Computed values

When TaRhP (Pnma) is calculated with DFT (r2SCAN), the resistivity–mean free path product along the worst axis is 17.2 ×10⁻¹⁶ Ω m².

We ran DFT (r2SCAN) on ScMn6Ge6 (P6/mmm) and found that its volume is 14.2 A^3/atom. As measured, it has a volume of 14.33 Å³/atom (diffraction).